## CrPS4 in C2/m, no. 12, ε_biax = -2.25% in the (001) plane
DFT (LDA) results
largest local magnetic moment (spin contribution): 2.985 μB
energy relative to the unstrained structure: 8.496 meV/atom
average in-plane stress (σxx + σyy)/2 (tensile > 0): -3.270 GPa
observed: unstrained CrPS4 (C2/m): ordered moment = 2.8 μB (for Cr, 3 K, neutron powder diffraction)